First-principles data

Crystal & Symmetry & System & Theory & Remark & Result & experimental value \\
\hline
orthorhombic Ru3IrO8 & Cmmm, #65 & under biaxial strain of -2% in the (010) plane & MACE-MPA-0 (machine-learned potential) & - & volume per atom 10.7 Å^3/atom & - \\
trigonal BeZn3S4 & P3m1, #156 & - & PET-MAD-S 1.6+D3(BJ) (machine-learned potential) & - & E_f -1.08 eV/atom & - \\
orthorhombic TaW2MoS8 & Pmm2, #25 & - & PBE+D3(BJ) & - & E_f -1.01 eV/atom & - \\
trigonal Zn8S5Se3 & P3m1, #156 & - & HSE06@PBE & - & calculated smallest direct gap 2.635 eV & - \\
cubic MgZn & Fd-3m, #227 & - & PET-OMat-S (machine-learned potential) & without LO-TO splitting & ω_max(Γ) 258 cm⁻¹ & - \\
4H-zinc monoselenide & - & under biaxial strain of +2.4% in the (0001) plane & DFT-PBEsol & - & volume per atom 23.2 Å^3/atom & unstrained ZnSe (F-43m): volume = 22.76 Å³/atom (diffraction) \\
trigonal Rb2IrF6 & P-3m1, #164 & - & DFT-r2SCAN & - & E_f -2.44 eV/atom & - \\
tetragonal cesium sodium lanthanum chloride & P4/mmm, #123 & under 6 GPa pressure & DFT-PBEsol & doubtful & mh* (harmonic average over directions) 3.437 m_e & - \\
tetragonal SnGeO2 & P4mm, #99 & - & DFT (LDA) & - & calculated smallest direct gap 1.914 eV & - \\
trigonal Bi2SbTe3 & P-3m1, #164 & - & PET-OMat-S (machine-learned potential) & - & lowest zone-centre optic mode frequency (negative when imaginary) 55.62 cm⁻¹ & - \\
cubic aluminium nitride & F-43m, #216 & under biaxial strain of +2% in the (111) plane & PET-OMAD-S (machine-learned potential) & - & volume per atom 10.8 Å^3/atom & unstrained AlN (P63mc): volume = 10.43 Å³/atom (diffraction) \\
Ga2GeSiO7 & Cm & - & WC & - & calculated smallest direct gap 3.009 eV & - \\